Within HSE06, KTmMo2O8 in Pbcn (remark: 4f moments left out) is found to have a magnetic moment per atom of 0.00 μB/atom.
Within r2SCAN, Ti6AuIn in Pm-3 is found to have an average volume per atom of 17.2 Å³/atom.
AsCu3Re6S7Te3Zn in R3c was studied in r²SCAN with the gap of HSE06, with independent particles, where its largest principal refractive index at 1310 nm equals 3.42.
BiMgNa in P4/nmm was studied in r²SCAN+rVV10, where its D_calc equals 4.99 g/cc, its formation energy with respect to competing phases equals -97 meV atom⁻¹ and its atomization energy per atom equals 2.35 eV/atom.
Ca2CuH6Ni in Fm-3m (spin-orbit: if heavy) was studied in r2SCAN, where its lowest principal value of ρe-ph at 300 K from r2SCAN with any correction for spin-orbit interaction equals 6.43 μΩ-cm, its ratio of worst-direction to best-direction resistivity in r2SCAN, after any SOC correction equals 1.00, its phonon contribution to the electrical resistivity at 77 K (Ziman formula) equals 0.36 μΩ-cm, its (1/ρ)(dρ/dT) of the phonon-limited resistivity at 300 K in r2SCAN with any SOC correction equals 0.716 % per K, its Drude relaxation time at 300 K (r2SCAN, with any spin-orbit correction) equals 39.3 fs and its unscreened plasma frequency (r2SCAN, spin-orbit corrected where applicable) equals 4.40 eV.
Ni4O9Ta2 in P-3c1 was studied in HSE06, where its theoretical smallest valence-to-conduction band separation at the same k-point equals 4.72 eV and its theoretical electronic band gap Eg with SOC included equals 4.59 eV.
an OsPTa(210) slab in Pnma was studied in r2SCAN, where its surface energy equals 1.98 J/m2.
Within PBEsol, the (113) surface of HfCuSi2 in P4/nmm is found to have a surface energy of 1.87 J/m2.
Within r2SCAN, CaIrP in P213 is found to have a bulk modulus K of 113 GPa.
Within HSE06, BPt2 in P42/mnm is found to have a ΔEf of -0.29 eV/atom.
V2O5 in C2/m (no spin) was studied in r²SCAN+rVV10, where its theoretical smallest valence-to-conduction band separation at the same k-point equals 2.07 eV. As measured, V2O5 (Pmmn) has a smallest direct gap of 2.3 eV (powder, diffuse reflectance).
AlAs3CdSi in I-42d was studied in HSEsol, where its theoretical smallest valence-to-conduction band separation at the same k-point equals 1.80 eV and its D_calc equals 4.72 g/cc.